Computed values

According to r²SCAN+U, PbCuV2O8 (space group C2/m) has a magnetic moment of 0.00 μB per atom.
According to DFT (r2SCAN), Y4RhSe3 (space group I-43m) has a magnetic moment of 0.00 μB per atom.
At the HSEsol level, BiSbClF7 (space group P-1) shows a magnetic moment of 0.00 μB per atom.
According to r²SCAN+rVV10, B3ON2F (space group P21/c) has a magnetic moment of 0.00 μB per atom.
At the r²SCANh level, CuZn26O27 (space group I4/mmm) (remark: the magnetic order is undecided) shows a magnetic moment of 0.02 μB per atom.
According to DFT (r2SCAN), L10 FePd (space group P4/mmm) has a magnetic moment of 1.75 μB per atom. In the lab, Fe0.5Pd0.5 (alloy, Fm-3m) shows a saturation moment per atom of 1.604 μB.
At the DFT (r2SCAN) level, ThAl4C4 (space group P-3m1) shows a magnetic moment of 0.00 μB per atom.
At the DFT (r2SCAN) level, LaIrS (space group P213) shows a magnetic moment of 0.00 μB per atom.
According to DFT (r2SCAN), Ir3O7 (space group C2/c) has a magnetic moment of 0.00 μB per atom.
At the DFT (r2SCAN) level, Cs2Pt3 (space group R-3m) (remark: the magnetic order is undecided) shows a magnetic moment of 0.00 μB per atom.
According to DFT (r2SCAN), LiLa2SbO6 (space group P21/c) has a magnetic moment of 0.00 μB per atom.
According to DFT (r2SCAN), CuRu2Cl6 (space group Cm) (remark: the magnetic order is undecided) has a magnetic moment of 0.00 μB per atom.
At the DFT (r2SCAN) level, norsethite barium magnesium carbonate (space group R-3m) shows a magnetic moment of 0.00 μB per atom.
At the DFT (r2SCAN) level, RbHf2SbS6 (space group C2/m) shows a magnetic moment of 0.00 μB per atom.
At the r²SCAN+rVV10 level, Rb4Sc15S21 (space group Cm) shows a magnetic moment of 0.00 μB per atom.
According to DFT (r2SCAN), HfTaC2 (space group P4/mmm) has a magnetic moment of 0.00 μB per atom.
At the DFT (r2SCAN) level, CuScW2O8 (space group C2/c) shows a magnetic moment of 0.00 μB per atom.
According to r²SCANh, Y7Sc4AlN12 (space group Cm) has a magnetic moment of 0.00 μB per atom.
At the DFT (r2SCAN) level, Ca3Y2GeS4 (space group Cm) shows a magnetic moment of 0.00 μB per atom.
At the DFT (r2SCAN) level, Y4MgGaSi2 (space group I4/mcm) (remark: the magnetic order is undecided) shows a magnetic moment of 0.06 μB per atom.
At the DFT (r2SCAN) level, Mg15NiSi16As32 (space group P2) shows a magnetic moment of 0.00 μB per atom.
According to DFT (r2SCAN), Hg2AuAlS4 (space group I-42m) has a magnetic moment of 0.00 μB per atom.
At the DFT (r2SCAN) level, Zr10ON10 (space group P3m1) shows a magnetic moment of 0.00 μB per atom.
According to DFT (r2SCAN), Gd3InO6 (space group R-3) has a magnetic moment of 0.00 μB per atom.
At the DFT (r2SCAN) level, BaMg30B42 (space group P31m) shows a magnetic moment of 0.00 μB per atom.
According to DFT (r2SCAN), Ti5MoN6 (space group P4/mmm) has a magnetic moment of 0.00 μB per atom.
At the DFT (r2SCAN) level, MnNi6Ir (space group Fm-3m) shows a magnetic moment of 1.14 μB per atom.
At the DFT (r2SCAN) level, TiRhAl5 (space group P4/mmm) shows a magnetic moment of 0.00 μB per atom.
According to DFT (r2SCAN), Ti24O47(O2) (space group Amm2) has a magnetic moment of 0.00 μB per atom.
According to r²SCAN+U, Zn11Mn6Fe6O32 (space group R-3m) has a magnetic moment of 0.00 μB per atom.
At the r²SCAN+U level, PbCu7W8O32 (space group P1) shows a magnetic moment of 0.02 μB per atom.
At the DFT (r2SCAN) level, PrNiRhAs2 (space group P4/nmm) (remark: 4f moments left out; the magnetic order is undecided) shows a magnetic moment of 0.00 μB per atom.